Calculated properties

At the MN12-SX level, In4Ta3NbO16 (C2) shows a calculated band gap of 4.23 eV.
According to HSE06, a neutral missing N atom (site 1 of 2) in In5N2As2Sb (Cm) (30-atom cell) has a density of states within about 0.4 eV of the Fermi energy of 0.199 states/eV per atom.
At the r2SCAN+SOC level, the (101) surface of TaNbC2 (I41/amd) (11.9 Å film) shows a work function of 3.68 eV.
According to PBEsol, a (101) slab of red copper oxide (Cu2O) (P4_32_12) (10.5 Å film) (remark: doubtful: the cells may differ in a second way, such as a distortion that only some of them made, so their differences needn't come from the stated change) has a surface energy γ of 0.15 J m⁻².
According to rVV10, Sb on the S site (site 2 of 6) in ZrSnPtS6 (P3m1) (1 in 24) has a calculated ε(lowest unoccupied) − ε(highest occupied) of 0.000 eV.
At the HSE06 level, a neutral Al-on-As antisite (site 2 of 2) in ordered AlAs0.5Sb0.5 (Pmm2) (48-atom cell) shows a calculated width of the largest electronic gap close to EF of 0.944 eV and a calculated ε(lowest unoccupied) − ε(highest occupied) of 0.000 eV.
At the r²SCAN level, a neutral Au vacancy (4-fold site) in SrAu6Ga4 (P-6m2) (33-atom cell, from the pure elements) shows a formation energy of 0.75 eV.
According to SevenNet-l3i5 (machine-learned potential), Rh5Ni (P4/mmm) has a V/N of 13.8 A^3/atom.
According to r²SCAN, half-Heusler HfRhAs has an a-axis lattice constant of 6.045 angstrom, a mass density of 10.72 g cm⁻³, an average nearest-neighbor distance ⟨dNN⟩ of 2.617 angstrom and a minimum atomic pair distance r_min of 2.617 angstrom.
At the r2SCAN+SOC level, the Sr2Au2PAs(11-20) surface (P-6m2) (11.0 Å film) (remark: doubtful: it includes the strain energy of another functional's geometry) shows a surface energy γ of 0.86 J m⁻².
According to r2SCAN+D3(BJ)-ATM, Ag2BiO3 (Pnn2) (remark: doubtful) has a calculated width of the largest electronic gap close to EF of 1.007 eV. Measurements on it find an optical gap of 1.25 eV (roughly, at an unstated temperature, by spectroscopic ellipsometry, on a polycrystal).
According to r²SCAN, a neutral H interstitial defect in TaNbN (P-3m1) (24-atom cell, from the pure elements) has a formation energy of 0.19 eV.
At the PBEsol level, Fe on the B site (6-fold site) in magnesium tetraboride (MgB4) (Pnma) (1 in 32) (remark: doubtful: the moment doesn't fit the electron count, so bands are partly filled on this k-mesh) shows a total spin magnetic moment of the cell of 0.552 μB and a maximum spin magnetic moment on a single atom of 0.243 μB.
At the HSE06 level, a neutral Au vacancy in Hf3AuN (Pm-3m) (40-atom cell) shows a density of states within about 0.4 eV of the Fermi energy of 0.372 states/eV per atom.
At the BEEF-vdW level, the CoPd2Ni5(001) surface (Immm) (7.5 Å film) (remark: doubtful: it includes the strain energy of another functional's geometry) shows a surface energy γ of 1.88 J m⁻².
According to HSE06, the K3F2Br(010) surface (Immm) (13.1 Å film) has an ionization energy of 5.80 eV.
According to r²SCAN, a neutral native Ag interstitial in silver bismuth tungstate (AgBiW2O8) (C2/m) (24-atom cell, from the pure elements) has a formation energy of 2.62 eV.
According to PBEsol, the NaLiZnSe2(010) surface (C2/m) (8.1 Å film) has an ionization energy of 4.85 eV.
At the LDA level, a neutral F interstitial in GaAl4N5 (Cm) (50-atom cell, from the pure elements) (remark: doubtful: it includes the strain energy of another functional's geometry) shows a formation energy of 0.59 eV.
At the r²SCAN level, the (100) surface of Rh2PdSi2 (P4/mbm) (13.8 Å film) shows an average nearest-neighbor distance ⟨dNN⟩ of 2.436 angstrom, a distance between the top and bottom atomic planes of the slab of 12.44 angstrom and a minimum atomic pair distance r_min of 2.386 angstrom.
At the PBEsol level, SrZn3Ga9 (P-1) shows an a-axis lattice constant of 5.082 angstrom, a unit cell dimension b of 6.709 angstrom and a cell length c of 7.903 angstrom.
At the HISS level, the (010) surface of AgZnGaS3 (Cm) (5.7 Å film) shows a conduction band minimum below the vacuum level of 3.64 eV.
According to PBEsol, La5CS4 (I4/m) has a bulk elastic modulus of 90 GPa.
At the r2SCAN+SOC level, the Pd2SnSe3(0001) surface (P-3m1) (5.0 Å film) shows a density of states within about 0.2 eV of the Fermi energy of 0.607 states/eV per atom.